We ran MACE-MPA-0 (machine-learned potential) on Ba2TaTiO6 [Fm-3m] and found that its cell volume per atom is 13.8 Å3/atom.
We ran PBE+D2 on wurtzite indium phosphide [P63mc] (remark: without LO-TO splitting) and found that its highest Γ-point phonon frequency is 337 cm^-1. When InP (zinc blende, F-43m) is measured, the highest zone-centre phonon is 305 cm⁻¹ (single crystal, 300 K, Raman scattering).
When Mn6AlGaC2 [Fm-3m] (+0.8% uniaxial strain along [111]) is calculated with CHGNet 0.3.0 (machine-learned potential), the cell volume per atom is 11.0 Å3/atom.
When Sr2RuNbO6 [P4/mmm] is calculated with SevenNet-0 (machine-learned potential), the G_H is 62.42 GPa, the modulus of elasticity (Hill average) is 165.5 GPa, the ν (Hill average) is 0.326, the v_L (polycrystal) is 6.431 km s⁻¹, the transverse acoustic velocity v_T in polycrystalline form is 3.270 km s⁻¹ and the elastic Debye temperature θ_D is 461.3 K.
We ran EAM (force field) on PtAg3 [Pm-3m] (+2.25% biaxial strain in the (001) plane, other dimensions held) and found that its energy relative to the unstrained structure is 13.20 meV/atom and its avg. in-plane stress (+ = tension) is 5.383 GPa.
When KScZr2O6 [Amm2] is calculated with DFT (r2SCAN), the heat of formation is -3.35 eV atom⁻¹.
When MnCoNi2 [Pmmm] is calculated with DFT (PBEsol), the a-axis lattice constant is 2.461 Å, the b-axis lattice constant is 3.505 Å, the unit-cell parameter c is 4.939 Å, the density is 9.013 g/cm³, the average nearest-neighbor distance is 2.438 Å and the shortest Ni nearest-neighbour distance is 2.417 Å.
We ran DFT (r2SCAN) on ordered TiGe0.5Si1.5 [C222] (under +1.8% shear between [010] and [001]) and found that its density of states within about 0.4 eV of the Fermi energy is 0.340 states/eV per atom, its energy relative to the unstrained structure is 1.241 meV/atom and its shear stress component is 1.510 GPa.
We ran DFT (r2SCAN) on Mn4InAlB4 [Cmmm] and found that its density of states within about 0.2 eV of the Fermi energy is 0.639 states/eV per atom, its degree of spin polarisation around E_F is -26.37 % and its largest local magnetic moment (spin contribution) is 1.709 μB.
We ran DFT (PBE) on 2H-CuAlO2 [P63/mmc] and found that its frequency of the lowest Γ-point optical mode (negative values denote imaginary frequencies) is 75.66 cm^-1.
We ran PBE+D3(BJ) on trigonal tellurium (+0.75% isotropic strain within the (11-20) plane) and found that its frequency of the lowest Γ-point optical mode (negative values denote imaginary frequencies) is 78.97 cm^-1.
We ran PET-OMat-S (machine-learned potential) on ordered Hg0.25Zn0.75S [P3m1] (+1.5% isotropic strain within the (0001) plane) and found that its energy relative to the unstrained structure is 3.356 meV/atom and its avg. in-plane stress (+ = tension) is 1.643 GPa.